Calculated properties

HSE06 predicts that Sn₂Ge₂STe₃ [R3m, No. 160] (+3% biaxial strain in the (0001) plane) has a computed band-gap energy of 0.79 eV.
GW (G₀W₀@r2SCAN) gives AgRbBr₂ [R3̄m, No. 166] a computed band-gap energy of 4.17 eV.
PBEsol gives AgSrO₂ [C2/m, No. 12] a computed band-gap energy of 0.67 eV.
LC-ωPBE predicts that InGaZnO4 [R3m] (-3% uniaxial strain along [11-20]) has a computed band-gap energy of 8.42 eV. In experiments on unstrained InGaZnO4 (R-3m), the band gap is 3.27 eV (powder, optical gap).
HSE06 gives LiScPtSi [F-43m] (+2% biaxial strain in the (001) plane) a computed band-gap energy of 1.52 eV.
HISS gives AlAgMg₂Se₄ [I4̄2m, No. 121] a computed band-gap energy of 3.35 eV.
HSE06+D3(BJ) gives TaHf₃Se₆Te₂ [P2/m, No. 10] a computed band-gap energy of 0.00 eV.
HSE06 gives Pd₃Au [I4/mmm, No. 139] (on the lattice of AuCu3) a computed band-gap energy of 0.00 eV.